* C$_{10}$H$_{24}$P$_2$O$_4$ (C2/m): CAM-B3LYP theoretical smallest valence-to-conduction band gap at the same k-point 8.406 eV
* Cs$_2$InSb (P2$_1$/m): RS-DDH theoretical smallest valence-to-conduction band gap at the same k-point 0.970 eV
* beta-CuCNS (P6$_3$mc), uniaxial [11$\bar{2}$0] strain of -4.5%: HSE06 hybrid DFT theoretical smallest valence-to-conduction band gap at the same k-point 3.548 eV, strain energy per atom 3.925 meV/atom, σ (uniaxial, tension positive) -1.514 GPa [expt.: CuCNS (rhombohedral beta-CuCNS, R3m): smallest direct gap = 3.84 eV (film, UV-vis absorption)]
* BaSr$_3$Zr$_4$O$_{12}$ (P$\bar{4}$2m): CAM-B3LYP theoretical smallest valence-to-conduction band gap at the same k-point 8.361 eV